DFT results

crystal	space group	case	measured	theory	result
trigonal TiSi2C3	No. 156	-	-	PBEsol	cell length a 3.146 angstrom; lattice parameter c 15.63 angstrom
tetragonal silver copper nitride (Ag3Cu3N2)	No. 115	point defect Mg_{Ag} (site 2 of 2), site fraction 1/12	-	PBE	cell length a 4.113 angstrom; lattice parameter c 8.089 angstrom; average distance from the dopant site to its 2 nearest neighbors 2.050 angstrom; relative change in volume per atom 0.093 %
trigonal InBPAs	No. 156	point defect Ge_{As}, site fraction 1/9	-	PBEsol	cell length a 3.691 angstrom; lattice parameter c 6.418 angstrom; average distance from the dopant site to its 3 nearest neighbors 2.206 angstrom; relative change in volume per atom -0.715 %
monoclinic elemental selenium (Se)	No. 5	point defect Bi_{Se} (site 1 of 2), biaxial ε∥ = +2% on (11-20), 16.7% Bi	-	PBEsol	cell length a 7.173 angstrom; lattice constant b 3.974 angstrom; lattice parameter c 5.240 angstrom; average distance from the dopant site to its 2 nearest neighbors 2.857 angstrom; relative change in volume per atom 0.459 %
Sr2GaTaO6	I4/m	-	a = 5.575, c = 7.895 Å (295 K, neutron powder diffraction)	PBE	cell length a 5.619 angstrom; lattice parameter c 8.025 angstrom
hexagonal WO3	P6/mmm	Ta substituting for W, 11.1% Ta	-	PBE	cell length a 7.490 angstrom; lattice parameter c 3.850 angstrom; average distance from the dopant site to its 6 nearest neighbors 1.976 angstrom; relative change in volume per atom 1.027 %
cubic intermetallic TiNbRu2	No. 225	point defect Mo_{Ti}, 12.5% Mo-doped	-	PBE	cell length a 6.261 angstrom; average distance from the dopant site to its 8 nearest neighbors 2.813 angstrom; relative change in volume per atom 0.232 %
trigonal HfMoSe3Te	No. 156	-	-	r²SCAN+rVV10	cell length a 3.512 angstrom; lattice parameter c 13.44 angstrom